- orthorhombic NbIrCo$_{2}$ [Amm2], under uniaxial strain of -1% in the [010] direction: DFT (r2SCAN) lattice constant a 4.235 Å, lattice constant b 5.292 Å, lattice constant c 9.197 Å, density 12.99 g/cm³, mean distance to the nearest neighbour 2.550 Å, shortest distance from Co to its first shell of neighbours 2.510 Å
- ordered Sb$_{2}$S$_{0.5}$Se$_{0.5}$Te$_{2}$, 2D sheet, -2% uniaxial strain along the shortest lattice vector: DFT (r2SCAN) (remark: doubtful) electron affinity 4.0 eV
- In6TaVO8 [Pmm2], +1.6% biaxial strain in the (001) plane: DFT-PBEsol energy relative to the unstrained cell 1.503 meV/atom, mean in-plane stress, positive in tension 0.855 GPa
- orthorhombic PbCu$_{2}$SiTe$_{4}$ [I222]: hybrid DFT (HSE06) onset of strong absorption (10 per μm) 1.941 eV, reflectance at 589 nm 42.48 %, refractive index at 589 nm 4.565, extinction coefficient at 589 nm 0.883, refractive index at 193 nm 1.378, extinction coefficient at 193 nm 2.146
- Ni<sub>4</sub>PdIrGe<sub>4</sub>Si<sub>2</sub> [I4mm], +2.4% equibiaxial strain in (100), other strain components zero: hybrid DFT (HSE06) density of states within about 0.4 eV of the Fermi level 0.345 states/eV per atom, energy relative to the unstrained cell 17.05 meV/atom, mean in-plane stress, positive in tension 7.728 GPa
- orthorhombic Nb$_{3}$WMo$_{3}$ [Fmm2], under uniaxial strain of -1.5% in the [010] direction: DFT-PBEsol volume 16 Å³/atom
- Sr2Ni6Sn [C2/m], +0.5% uniaxial strain along [100]: MGGAC density of states within about 0.2 eV of the Fermi level 0.808 states/eV per atom
- SnS2O6 [P-3m1]: r2SCAN+D3(BJ) (remark: doubtful: two programs disagree under rev-vdW-DF2) hole mass (harmonic mean over directions) 4.285 m_e
- orthorhombic Na$_{4}$C$_{4}$P$_{3}$N [Amm2]: DFT (r2SCAN) mean electron effective mass 1.33 m_e
- trigonal ordered Al$_{0.5}$In$_{0.5}$CrO$_{4}$ [P$\bar{3}$m1], in the ScInCr$_{2}$O$_{8}$ lattice: DFT (r2SCAN) bulk modulus 26 GPa
- tetragonal InRuNi$_{2}$C [P4/mmm]: DFT (r2SCAN) density of states within about 0.2 eV of the Fermi level 0.470 states/eV per atom, shear modulus (Hill average) 88.70 GPa, Young's modulus (Hill average) 234.8 GPa, elastic constant C11 320.4 GPa, elastic constant C12 184.2 GPa, elastic constant C13 130.3 GPa
- trigonal ordered In$_{0.5}$Al$_{0.5}$P$_{0.5}$As$_{0.5}$ [P3m1]: GW (G₀W₀@PBE) calculated smallest direct gap 1.895 eV
- BeZnSeTe [P2221]: r2SCAN+D3(BJ) energy relative to the Pmm2 order -1.247 meV/atom
- tetragonal dicobalt boride [I4/mcm], +1.2% isotropic strain within the (001) plane: DFT (LDA) net magnetic moment 0.5 μB/atom; vs expt.: unstrained Co2B (Al2Cu type, I4/mcm): saturation moment per atom = 0.507 μB (bulk magnetic measurements)
- monoclinic ordered PtSi$_{0.25}$Ge$_{0.75}$ [Pm], -2% isotropic strain within the (100) plane: DFT (r2SCAN) lattice constant a 5.886 Å, lattice constant b 3.598 Å, lattice constant c 5.979 Å, density 13.46 g/cm³, mean distance to the nearest neighbour 2.467 Å, shortest distance from Pt to its first shell of neighbours 2.408 Å
- rhombohedral Nb$_{2}$PtCo$_{3}$ [R$\bar{3}$m], under uniaxial strain of -1% in the [1$\bar{1}$00] direction: DFT-PBEsol calculated band gap 0.0 eV
- BaBF5 [Pmn21], +1% biaxial strain in the (001) plane: hybrid DFT (HSE06) volume 14 Å³/atom
- Pt3CoCu6Al2 [Cm]: HSE03 calculated band gap 0.0 eV
- tetragonal Hf$_{2}$CoIn [P4/mmm], collinear AFM, moments changing sign from one (001) plane to the next: HISS density of states within about 0.4 eV of the Fermi level 0.509 states/eV per atom, largest spin moment on one atom 1.711 μB
- orthorhombic C$_{2}$H$_{2}$N$_{2}$S [Pnma], 8 GPa: HSE06+D3(BJ) (remark: without LO-TO splitting) highest zone-center phonon frequency 3608 cm-1
- cubic SrVO$_{3}$: DFT-PBEsol volume 11 Å³/atom; vs expt.: volume = 11.35 Å³/atom (diffraction)
- NaNCO [R3m], -1.2% biaxial strain in the (0001) plane: SevenNet-0 (machine-learned potential) energy relative to the unstrained cell 0.566 meV/atom, mean in-plane stress, positive in tension -0.528 GPa
- trigonal Ta$_{4}$IrRhAl$_{6}$ [P$\bar{3}$m1]: DFT (r2SCAN) density of states within about 0.4 eV of the Fermi level 0.508 states/eV per atom
- cubic Cr$_{3}$As [Pm$\bar{3}$n]: DFT (LDA) volume 11 Å³/atom